When TaCo3B2 [R-3m] is calculated with r2SCAN, the volume is 10 Å³ per atom.
We ran DD-r²SCANH with spin-orbit coupling on K3Na2Se4I [R-3m] and found that its computed band gap is 3.0 eV.
When CsPaSe3 [Pm-3m] is calculated with r2SCAN, the computed band gap is 1.1 eV.
We ran PBEsol against the same mixture on chromyl fluoride [Fdd2] (compare: mixture) and found that its energy in PBEsol above the mixture of its competing phases is -151 meV per atom.
We ran r²SCAN+U on Sr2FeTiO6 [R-3m] and found that its net moment is 0.4 μB per atom.
When Ni5Be3 [P4/mmm] is calculated with r2SCAN (remark: the magnetic order is undecided), the net moment is 0.1 μB per atom.
We ran r2SCAN on LiAgF3 [Pnma] (bands: r2scan) and found that its width W of the frontier d bands is 1.95 eV, its strongest hopping in the frontier d bands is 0.227 eV, its dimensions in which the strong hoppings join the ions is 3 and its spread of the frontier d orbitals' levels is 0.66 eV.
We ran r²SCAN+U on iron(III) fluoride [P63/mmc] and found that its energy of formation is -2.5 eV per atom. Experiment gives FeF3 (R-3c) a formation enthalpy of -1041.8 kJ/mol (powder, 298.15 K, gas equilibrium measurements).
When Tm4AuN3 [Cmcm] is calculated with r2SCAN, the energy of formation is -1.8 eV per atom.
When Cs2ThTeO6 [P-3m1] is calculated with r2SCAN, the energy of formation is -2.1 eV per atom.
When BaMgPt [Pnma] is calculated with PBE, the density is 7.31 g/cm³, the energy above competing phases is -27 meV/atom, the cohesive energy is 3.66 eV/atom and the states at Fermi level is 0.32 per eV per atom.
We ran HSE06 on alpha-BaZr(PO4)2 and found that its energy of formation is -3.0 eV per atom.
We ran r²SCAN+rVV10 on Na2PtBr6 [R-3] and found that its density is 4.84 g/cm³ and its cohesive energy is 2.92 eV/atom.
We ran r²SCAN+U+V on AgFeCl3 [Cc] (element: Fe) and found that its mean U by linear response in r2SCAN is 5.57 eV and its mean V to the ligands by linear response in r2SCAN is 0.23 eV.
We ran r2SCAN on Mn5GeO8 [C2] and found that its energy of formation is -1.9 eV per atom.
When K3AuO2 [P42/mnm] is calculated with PBE, the volume is 24 Å³ per atom.
When Eu2NbMoN4 [P2/m] is calculated with PBE, the shear modulus is 126 GPa and the Young's modulus is 312 GPa.
We ran PBE on TlAg3Te2 [Pm] and found that its net moment is 0.0 μB per atom.
When Cu2ZnTcO6 [P1] is calculated with r2SCAN, the computed band gap is 0.0 eV.
When Mg(OH)2 [P31m] is calculated with r²SCAN+rVV10, the energy of formation is -1.8 eV per atom. In the lab, Mg(OH)2 (P-3m1) shows a formation enthalpy of -925 kJ/mol, or -1.92 eV/atom (298 K).
When LiCrCl2F2 [P-421m] is calculated with r²SCAN+U, the largest atomic moment is 2.44 μB, the magnetisation is 0.00 T and the lead of parallel spins over the best other order is -24 meV per magnetic atom.
When KMo2Cl4F3 [C2] is calculated with r2SCAN, the energy of formation is -1.9 eV per atom.
When CrVO4 [I41md] is calculated with PBE+U, the net moment is 0.5 μB per atom.
We ran r²SCAN+rVV10 on Cs2NaAlBi2 [Ibam] and found that its energy of formation is -0.5 eV per atom.
We ran r²SCAN+rVV10 fit to orders, Monte Carlo on ordered MnSe0.5S0.5 [P-6m2] (transition: Néel) and found that its Néel temperature by the fit to orders is 544 K.
When Cd2P3Cl [C2/c] is calculated with r2SCAN, the volume is 23 Å³ per atom. Experimentally, Cd2P3Cl (Cc) has a volume of 22.13 Å³/atom (diffraction).
When LiVN2 [P4/nmm] is calculated with r2SCAN, the density is 3.26 g/cm³, the cohesive energy is 4.97 eV/atom and the states at Fermi level is 0.008 per eV per atom.
When Na3Co2O5 [C2] is calculated with r²SCAN+U, the computed band gap is 1.1 eV.
We ran r²SCAN+rVV10 on RbTe [P-62m] and found that its net moment is 0.0 μB per atom.
We ran r2SCAN on GdOs4B4 [P42/n] and found that its energy of formation is -0.4 eV per atom.
When KCoW2O8 [P-3m1] is calculated with r2SCAN, the net moment is 0.0 μB per atom.
When MgNiBr6 [Pnn2] is calculated with r²SCAN+rVV10, the density is 4.53 g/cm³, the energy above competing phases is 130 meV/atom and the cohesive energy is 2.72 eV/atom.